Compound; Space group; System; experiment; Functional; Result
defect complex formed in monoclinic HfO2 by adding 1 N and 1 Si and removing 1 O (+2 charge state, configuration 845205); -; -; -; PBEsol; ΔE vs. initial structure -1.44 eV
jadeite (AlNaSi2O6); -; -; formation enthalpy = -3030 kJ/mol (powder, 298.15 K, evaluated HF and molten-salt solution calorimetry); r2SCAN meta-GGA; E_f -3.0 eV atom⁻¹
HgThAs2O8; I-4m2, No. 119; -; -; r2SCAN+rVV10; atomic volume 14 Å³ per atom
CsRu2Se2; I4/mmm; -; -; DFT (PBE); net spin moment 0.0 μB per atom
AlGa3As3P with a thickness of 1.5 µm and a doping concentration of 1 × 10¹⁵ cm⁻³; -; -; -; diode avalanche simulation with ionisation coefficients from HSE06-matched PBE bands and PBE phonons; voltage at breakdown 59.5 V
phosphorus-doped ZnTe with a dopant concentration of 10^19.86 cm⁻³, grown at 1000 °C with anion share 0.5 and a hydrogen partial pressure of 10^0 bar; -; -; -; r2SCAN; "log₁₀ of the free-hole density nh in cm⁻³ 19.86; log10 of the compensating charge density in cm⁻³ 14.1; base-10 logarithm of the equilibrium solubility in cm⁻³ 20.16; supersaturation (μ − μ_sat) -0.171 eV"
TiHf; P-6m2, No. 187; -; -; r2SCAN+rVV10; net spin moment 0.0 μB per atom
WAg2S4; I-42m, No. 121; (001)-oriented surface; -; r2SCAN+rVV10; surface energy per unit area 0.2 J m⁻²